DFT results

| crystal | space group | system | theory | remark | result | observed |
|---|---|---|---|---|---|---|
| LaSnO | P4/nmm | substitutional C impurity at the O site (C_{O}), 1 in every 8 substituted | HSE12s | - | density of electronic states g(E) within roughly 0.4 eV on either side of the Fermi level 0.319 states/eV per atom | - |
| USbTe | P4/nmm | - | HSE | - | density of electronic states g(E) within roughly 0.4 eV on either side of the Fermi level 0.454 states/eV per atom; spin polarization around the Fermi energy 61.07 %; maximum atom-resolved spin moment 2.613 Bohr magnetons | ordered moment = 1.93 μB (tetragonal P4/nmm, single crystal, for U, magnetization) |
| Ti3TaC2N2 | R-3m | - | HSE | - | density of electronic states g(E) within roughly 0.4 eV on either side of the Fermi level 0.294 states/eV per atom | - |
| Y6PtIn2 | P-62m | Ta substituting for Y (14-fold site), 1 in 18 | v2-sregTM | - | density of electronic states g(E) within roughly 0.4 eV on either side of the Fermi level 1.242 states/eV per atom | - |
| FeAl6 | Cmcm | Sc substituting for Al (site 2 of 3), 1 in 24 | HSE | - | density of electronic states g(E) within roughly 0.4 eV on either side of the Fermi level 0.248 states/eV per atom | - |
| TaIr2 | I41/amd | - | vdW-DF-cx | - | density of electronic states g(E) within roughly 0.4 eV on either side of the Fermi level 0.513 states/eV per atom | - |
| YZr2Zn | P4mm | neutral Zr vacancy defect (Vac_{Zr}) (next to 1 Y, 4 Zn and 8 Zr), 32-site supercell | GGA-PBEsol | - | density of electronic states g(E) within roughly 0.4 eV on either side of the Fermi level 1.044 states/eV per atom | - |
| Ge3Sb2SeTe5 | P1 | - | HSE | doubtful | density of electronic states g(E) within roughly 0.4 eV on either side of the Fermi level 0.200 states/eV per atom | - |
| Heusler MnCo2Sn | - | substitutional Ge impurity at the Co site (Ge_{Co}), 1 in every 16 substituted | r²SCAN | - | density of electronic states g(E) within roughly 0.4 eV on either side of the Fermi level 0.367 states/eV per atom; spin polarization around the Fermi energy 15.40 %; net spin magnetisation per cell 45.1 Bohr magnetons; maximum atom-resolved spin moment 3.598 Bohr magnetons | - |
| Sc2Ir | Fd-3m | substitutional Hf impurity at the Sc site (Hf_{Sc}) (6-fold site), 1 in every 16 substituted | HSE | - | density of electronic states g(E) within roughly 0.4 eV on either side of the Fermi level 0.639 states/eV per atom | - |
| Y2Sc4Ge3O2 | I4/mmm | neutral Y vacancy defect (Vac_{Y}), 33-site supercell | r²SCAN | - | density of electronic states g(E) within roughly 0.4 eV on either side of the Fermi level 0.382 states/eV per atom | - |
| TiNb2V3N6 | P1 | neutral vanadium on the Nb site (site 1 of 2), 36-site supercell | r²SCAN | - | density of electronic states g(E) within roughly 0.4 eV on either side of the Fermi level 0.557 states/eV per atom | - |
| Heusler TiCo2Al | Fm-3m | - | GGA-PBEsol | - | density of electronic states g(E) within roughly 0.4 eV on either side of the Fermi level 0.580 states/eV per atom; spin polarization around the Fermi energy 38.28 %; maximum atom-resolved spin moment 0.567 Bohr magnetons | ordered moment = 0.35 μB (for Co) |
| ZrPdAs | P31m | Al substituting for As (next to 3 Pd and 6 Zr), 1 in 9 | r²SCAN | doubtful: the average over energy may be far from the value at the Fermi level itself, and can even change the other way | density of electronic states g(E) within roughly 0.4 eV on either side of the Fermi level 0.557 states/eV per atom | - |
| Ca6VO8 | Fm-3m | substitutional Cu impurity at the Ca site (Cu_{Ca}), 1 in every 12 substituted | GGA-PBEsol | doubtful: the average over energy may be far from the value at the Fermi level itself, and can even change the other way | density of electronic states g(E) within roughly 0.4 eV on either side of the Fermi level 0.271 states/eV per atom; spin polarization around the Fermi energy 73.28 % | - |
| B2 VRu | - | substitutional Ca impurity at the vanadium site (Ca_{V}), with 12.5% calcium | TM | - | density of electronic states g(E) within roughly 0.4 eV on either side of the Fermi level 1.087 states/eV per atom; spin polarization around the Fermi energy 33.22 %; net spin magnetisation per cell 3.568 Bohr magnetons; maximum atom-resolved spin moment 0.778 Bohr magnetons | - |
| CoGa3 | P42/mnm | - | GGA-PBEsol | - | density of electronic states g(E) within roughly 0.4 eV on either side of the Fermi level 0.351 states/eV per atom | - |
| TiRh4Zn2Ge | P4/mmm | Pb substituting for Ge, 1 in 4 | SOGGA | - | density of electronic states g(E) within roughly 0.4 eV on either side of the Fermi level 0.369 states/eV per atom | - |
| TaSn3S4Se4 | P2/m | Br substituting for Se (next to 3 Sn), 1 in 8 | optB88-vdW | - | density of electronic states g(E) within roughly 0.4 eV on either side of the Fermi level 0.280 states/eV per atom | - |
| Sc2TaRh9 | P4/mmm | neutral Sc vacancy defect (Vac_{Sc}), 48-site supercell | BEEF-vdW | - | density of electronic states g(E) within roughly 0.4 eV on either side of the Fermi level 0.929 states/eV per atom | - |
| Ti2ZnAl2Ga | P2/m | - | HSE12s | - | density of electronic states g(E) within roughly 0.4 eV on either side of the Fermi level 0.322 states/eV per atom; ΔE_mix vs. Cmmm Ti2ZnAl3 and Cmmm Ti2ZnGa3 -7.657 meV/atom | - |
| TiClI2 | Ama2 | neutral Ti vacancy defect (Vac_{Ti}), 32-site supercell | r²SCAN | doubtful: the average over energy may be far from the value at the Fermi level itself, and can even change the other way | density of electronic states g(E) within roughly 0.4 eV on either side of the Fermi level 0.341 states/eV per atom; spin polarization around the Fermi energy 59.17 % | - |
| Ti4SnPN2 | P-6m2 | Nb substituting for Ti (site 2 of 2), 1 in 16 | GGA-PBEsol | - | density of electronic states g(E) within roughly 0.4 eV on either side of the Fermi level 0.523 states/eV per atom | - |
| Ag8CuIn3 | P3m1 | neutral Ag vacancy defect (Vac_{Ag}) (site 6 of 8), 48-site supercell | HISS | doubtful: the cells may differ in a second way, such as a distortion that only some of them made, so their differences needn't come from the stated change | density of electronic states g(E) within roughly 0.4 eV on either side of the Fermi level 0.245 states/eV per atom | - |
| Zr5NbC5 | C2/m | - | BLYP | - | density of electronic states g(E) within roughly 0.4 eV on either side of the Fermi level 0.350 states/eV per atom | - |
| Ti4AlCN2 | P63/mmc | Pb substituting for Al, 25% Pb | LDA | - | density of electronic states g(E) within roughly 0.4 eV on either side of the Fermi level 0.430 states/eV per atom | - |
| Zr3Nb4N7 | Cm | neutral Zr vacancy (site 2 of 3), 42-atom cell | r²SCAN | - | density of electronic states g(E) within roughly 0.4 eV on either side of the Fermi level 0.227 states/eV per atom | - |
| Hf5MoN6 | P-6m2 | - | r²SCAN | - | density of electronic states g(E) within roughly 0.4 eV on either side of the Fermi level 0.380 states/eV per atom | - |
| WCrO4 | Cmmm | Bi substituting for W, 1 in 4 | HSE | not the ground state | density of electronic states g(E) within roughly 0.4 eV on either side of the Fermi level 0.002 states/eV per atom; net spin magnetisation per cell 13 Bohr magnetons; maximum atom-resolved spin moment 2.599 Bohr magnetons | - |
| Sc9ZrAl2 | P4/mmm | neutral Zr on the Sc site (Zr_{Sc}) (site 3 of 4), 24-site supercell | LDA | - | density of electronic states g(E) within roughly 0.4 eV on either side of the Fermi level 1.308 states/eV per atom | - |
| Y2TaNbSi2 | P-4m2 | neutral Ta self-interstitial (Ta_{i}), 24-site supercell | r2SCAN-L | - | density of electronic states g(E) within roughly 0.4 eV on either side of the Fermi level 0.635 states/eV per atom | - |
| Rh7Pt5 | C2/m | substitutional Au impurity at the Pt site (Au_{Pt}) (next to 3 Pt and 9 Rh), with 20% gold | r2SCAN+rVV10 | - | density of electronic states g(E) within roughly 0.4 eV on either side of the Fermi level 1.529 states/eV per atom | - |